crystal & space group & case & method & remark & magnetization M [Bohr magnetons per atom] & experiment \\
\hline
Al2Np & Fd-3m & - & LDA & - & 1.33 & saturation moment per atom 0.533 μB (cubic, magnetization) \\
Ni4Pd2FeMn & P4/mmm & +1% (001) biaxial strain, out-of-plane dimension fixed & optB88-vdW & - & 1.21 & - \\
Tl2CrF6 & P-3m1 & - & PBEsol+SOC & - & 0.22 & - \\
copper aluminate spinel & - & - & PBEsol+D3(BJ) & - & 0.14 & - \\
manganese(II) nitride & I4/mmm & - & GGA-PBEsol & not the ground state & 1.30 & - \\
CdCoFe14 & Cmmm & - & GGA-PBEsol & - & 2.10 & - \\
post-perovskite manganese(III) oxide & Cmcm & - & GGA-PBEsol & - & 1.50 & - \\
sodium ferrate(V) & I4/mmm & - & LDA & not the ground state & 0.57 & - \\
TiRbBr3 & P63/mmc & - & LDA & - & 0.25 & - \\
VRb2Br5 & I4mm & - & PBEsol+SOC & - & 0.25 & - \\
CrBrI2 & Ama2 & - & N12-SX & not the ground state & 0.75 & - \\
CoMnP & P-62m & - & HSE & - & 1.56 & CoMnP (Pnma): saturation moment per atom 1.01 μB (powder, magnetization) \\
VBaAs2O8 & C2/m & (001) plane strained biaxially by +1% & r²SCAN & - & 0.08 & - \\
GaCoGe & P4/nmm & (001) plane strained biaxially by -1.2% & GGA-PBEsol & - & 0.14 & - \\
ScRh2CoB & P4/mmm & - & PBEsol+SOC & - & 0.19 & - \\
NpFe2Si2 & I4/mmm & +3% biaxial strain in the (001) plane & PBEsol+SOC & doubtful & 0.00 & - \\